Simulation summary

Q: What does DFT-PBEsol give for monoclinic Al2LaLu5O12 [Cm, No. 8]?
A: The cell volume per atom is 12.7 Å³ per atom.

Q: What does SevenNet-0 (machine-learned potential) give for tetragonal Nb2Ru5Ta2Ti [P4/mmm, No. 123]?
A: The cell volume per atom is 15.9 Å³ per atom.

Q: What does DFT-PBEsol give for monoclinic C2SiSn3 [Cm, No. 8]?
A: The cell volume per atom is 18.6 Å³ per atom.

Q: What does r2SCAN+D3(BJ) give for GeBr4 [P21/c] (+1.5% biaxial strain in the (001) plane)?
A: The cell volume per atom is 35.0 Å³ per atom.
Experiment gives unstrained GeBr4 (P21/c) a volume of 34.68 Å³/atom (93 K, diffraction).

Task: estimate the DFT-r2SCAN result for hcp scandium [P63/mmc, No. 194].
Answer: cell volume per atom 25.0 Å³ per atom
In experiments on Sc (P63/mmc), the volume is 25.00 Å³/atom (diffraction).

Task: estimate the DFT-r2SCAN result for trigonal CN2Nb2Zr [P3m1, No. 156].
Answer: cell volume per atom 11.4 Å³ per atom

Q: What does LAK give for B1 aluminum arsenide?
A: The cell volume per atom is 18.4 Å³ per atom.
When AlAs (F-43m) is measured, the volume is 22.67 Å³/atom (diffraction).

Task: estimate the WC result for pyrochlore Y2Hf2O7 [Fd-3m].
Answer: cell volume per atom 12.8 Å³ per atom

Task: estimate the PET-MAD-S 1.6 (machine-learned potential) result for AuCu3-type LaPd3.
Answer: cell volume per atom 18.5 Å³ per atom
In experiments on LaPd3 (Pm-3m), the volume is 18.98 Å³/atom (diffraction).

Q: What does SevenNet-0+D3(BJ) (machine-learned potential) give for rhombohedral AlInSb2 [R3m, No. 160] (-1% uniaxial strain along [0001])?
A: The cell volume per atom is 31.9 Å³ per atom.

Task: estimate the DFT-PBEsol result for hexagonal CrPTi [P-62m, No. 189] (at 10 GPa).
Answer: cell volume per atom 11.9 Å³ per atom
In experiments on CrPTi (P-62m) at ambient pressure, the volume is 12.96 Å³/atom (diffraction).

Q: What does DFT-PBEsol give for orthorhombic CCrN2Nb2 [Immm, No. 71]?
A: The cell volume per atom is 10.1 Å³ per atom.